When Cd<sub>2</sub>HgSeTe<sub>2</sub> [P3m1] is calculated with SevenNet-0 (machine-learned potential), the lowest optical phonon at the zone centre (negative if imaginary) is 23.09 cm⁻¹.

We ran HSE06@PBE on a sheet of Ge3Si3P4As2 (remark: doubtful) and found that its ionization potential is 5.84 eV.

When ordered In<sub>0.5</sub>Al<sub>0.5</sub>N [Pmn2<sub>1</sub>] is calculated with RPBE+D3, the volume is 13.0 Å³ per atom.

We ran PBE on Co<sub>11</sub>TiY [Imm2] and found that its volume is 12.4 Å³ per atom.

We ran AM05 on CaIn<sub>2</sub>Sn [P4/mmm] (on the lattice of CaSnPb2) and found that its density of states within about 0.2 eV of the Fermi level is 0.526 states/eV per atom.

We ran r2SCAN on Ga2In2AsSb3 [Pm] and found that its density of states within about 0.2 eV of the Fermi level is 0.048 states/eV per atom.

We ran PBEsol on Ba<sub>2</sub>F<sub>2</sub>FeGaO<sub>4</sub> [I4/mmm] and found that its calculated band gap is 0.00 eV.

We ran PBE on ordered W<sub>0.5</sub>Mo<sub>0.5</sub> [Cmmm] (-1.6% uniaxial strain along [001]) and found that its lowest optical phonon at the zone centre (negative if imaginary) is 143.5 cm⁻¹.

We ran PBE on diplatinum silicide (Pt<sub>2</sub>Si) [Pnma] and found that its density of states within about 0.4 eV of the Fermi level is 0.150 states/eV per atom.

When AgInPt<sub>6</sub> [P4/mmm] is calculated with PBEsol, the calculated band gap is 0.00 eV.

When Ga<sub>6</sub>S<sub>2</sub>Se<sub>3</sub>Te [P321] is calculated with HSE06@PBE, the calculated band gap is 1.76 eV.

When AgCuGa<sub>2</sub>O<sub>4</sub> [P-6m2] (on the lattice of InCuGa2O4) is calculated with PBEsol (remark: doubtful: the gap is so narrow that the bands may be crossed or inverted), the calculated smallest direct gap is 0.764 eV.

We ran r2SCAN on rock-salt lead selenide and found that its shear modulus (Hill average) is 29.53 GPa, its Young's modulus (Hill average) is 74.38 GPa, its elastic constant C11 is 128.0 GPa, its elastic constant C12 is 13.30 GPa and its elastic constant C44 is 18.29 GPa. Measurements on PbSe (Fm-3m) find a shear modulus of 26.2 GPa (isotropic average of measured elastic constants), a Young's modulus of 66.9 GPa (clausthalite), a C11 of 123.7 GPa (300 K), a C12 of 19 GPa (cubic) and a C44 of 16 GPa (cubic).

When wurtzite mercury sulfide is calculated with PBE, the volume is 27.1 Å³ per atom. Measurements on HgS (F-43m) find a volume of 25.05 Å³/atom (diffraction).

We ran GFN1-xTB (tight binding) on AsB<sub>4</sub>N<sub>3</sub> [Imm2] (on the lattice of B4N3P) and found that its density of states within about 0.2 eV of the Fermi level is 0.132 states/eV per atom.

We ran r2SCAN on FeMg<sub>3</sub>O<sub>8</sub>Si<sub>2</sub> [Pmc2<sub>1</sub>] and found that its longest distance from Mg to its first shell of neighbours is 2.204 Å.